Task: estimate the r2SCAN+rVV10 result for Ge15As8Te4 [Pm-3n, cubic].
Answer: net spin moment 0.0 μ_B/atom

Q: What does r²SCAN give for Cs2Cd2O3 [C2/m, monoclinic]?
A: The atomic volume is 22 Å³/atom.

Task: estimate the r²SCAN result for BaTi15C12S6 [P-31m, trigonal].
Answer: surface energy of the most stable facet and termination 0.70 J m⁻²

Task: estimate the optB86b-vdW result for Ba3As2S6 [R3c, rhombohedral].
Answer: atomic volume 27 Å³/atom

Experimentally, BiFeO3 (R3c) has a volume of 12.46 Å³/atom (298 K, diffraction).
Task: estimate the HSE06 result for BiFeO3 [Pcca, orthorhombic].
Answer: atomic volume 14 Å³/atom

Task: estimate the r2SCAN+rVV10 result for the (100) facet of Rh5Bi8 [P2/m, monoclinic].
Answer: work function Φ 4.1 eV

Task: estimate the r2SCAN+rVV10 result for Ba2Sc2SnSb [P4/nmm, tetragonal].
Answer: mean surface energy of the equilibrium morphology 0.58 J m⁻², Wulff area ratio A_{hkl}/A_total for the dominant form 48 %, flatness of the minimum-surface-energy crystal shape 2.11, elongation of the Wulff polyhedron 1, Wadell sphericity of the Wulff polyhedron 0.83 and nanoparticle formation energy (size 5 nm) -0.677 eV atom⁻¹

Task: estimate the r²SCAN result for Hf2TiN [P63/mmc, hexagonal].
Answer: theoretical density 10.77 g/cm³, energy relative to competing phases 141 meV atom⁻¹, E_coh 6.53 eV atom⁻¹ and total density of states (TDOS) at E_F 0.77 per eV per atom

Task: estimate the r²SCAN result for Mn10AlSi9N20 [P1, triclinic].
Answer: formation energy -1.0 eV atom⁻¹

Q: What does r2SCAN+U, at the ground state's structure give for Sr4Al6O13 [I-43m]?
A: The estimated E_C − E_5d(Ce³⁺) is -0.23 eV.

Task: estimate the HSE06 result for LaAcO2(O2) [C2/m, monoclinic].
Answer: computed electronic band gap 5.2 eV

Task: estimate the r²SCAN result for Pb2YNbO6 [C2/c, monoclinic].
Answer: net spin moment 0.0 μ_B/atom

Q: What does r²SCAN give for V2Re [I4/mmm, tetragonal]?
A: The theoretical density is 11.77 g/cm³, the energy relative to competing phases is -10 meV atom⁻¹, the E_coh is 5.95 eV atom⁻¹ and the total density of states (TDOS) at E_F is 0.44 per eV per atom.

Task: estimate the r2SCAN+rVV10 result for Cu8WMo3Te16 [P-4m2].
Answer: formation energy -0.1 eV atom⁻¹

Task: estimate the r²SCAN result for TiFe40Zn7 [Cm, monoclinic].
Answer: atomic volume 12 Å³/atom

Task: estimate the r2SCAN+D4 result for FrLi3Al8Sb4Te8 [I-4m2, tetragonal].
Answer: atomic volume 31 Å³/atom

Task: estimate the r²SCAN result for the (112) surface of TlAg7Bi8F32 [P4/mmm].
Answer: surface energy γ 0.3 J m⁻²

Q: What does r²SCAN give for BiMg4Se2I [I-4, tetragonal]?
A: The formation energy is -1.0 eV atom⁻¹.

Q: What does r²SCAN give for Y4InN5 [R-3m, rhombohedral]?
A: The formation energy is -1.6 eV atom⁻¹.

Q: What does G₀W₀@r2SCAN, with the vacuum from r2SCAN give for the (010) facet of Sr2BiSbO6 [P21/c, monoclinic]?
A: The G0W0 ionization potential of the most stable surface is 5.96 eV and the E_vac − E_CBM (G_0W_0) is 2.27 eV.

Q: What does r²SCAN give for the (14-50) surface of NaLu6Pt7 [R-3]?
A: The surface energy γ is 1.2 J m⁻².

Task: estimate the r²SCAN result for LuHf2Os6 [R-3m, rhombohedral].
Answer: net spin moment 0.0 μ_B/atom

Q: What does HSE06 give for half-Heusler TiIrAs [F-43m, cubic]?
A: The atomic volume is 17 Å³/atom.

Task: estimate the r²SCAN result for La4O4NF [P2/m].
Answer: rigidity modulus 41 GPa and elastic modulus 109 GPa

Task: estimate the r2SCAN+rVV10 result for In4SnBi2Te [I-42m].
Answer: formation energy -0.1 eV atom⁻¹

Q: What does PBEsol give for half-Heusler CuCdSb?
A: The formation energy is 0.0 eV atom⁻¹.

Task: estimate the r²SCAN result for the (011) facet of NiIr2 [Immm, orthorhombic] (spin-restricted).
Answer: work function Φ 5.0 eV

Q: What does r²SCAN give for Nb3OsO [Im-3]?
A: The net spin moment is 0.0 μ_B/atom.

Task: estimate the r²SCAN result for the (0001) facet of InMo3O6 [P6322, hexagonal].
Answer: surface energy γ 0.1 J m⁻²

Q: What does r2SCAN+rVV10 give for Na4Ag2MnCl8 [P4/nmm, tetragonal]?
A: The maximum local moment m_max is 4.46 Bohr magnetons, the magnetization is 0.00 T and the ferromagnetic stabilization energy relative to the lowest competing magnetic order is -1 meV per magnetic atom.

Task: estimate the r²SCAN result for the (001) facet of Li2Sc3Zr5N9 [Pm, monoclinic].
Answer: surface energy γ 0.5 J m⁻²

Task: estimate the r2SCAN+rVV10 result for the (001) facet of RbSiF5 [C2, monoclinic].
Answer: surface energy γ 0.0 J m⁻²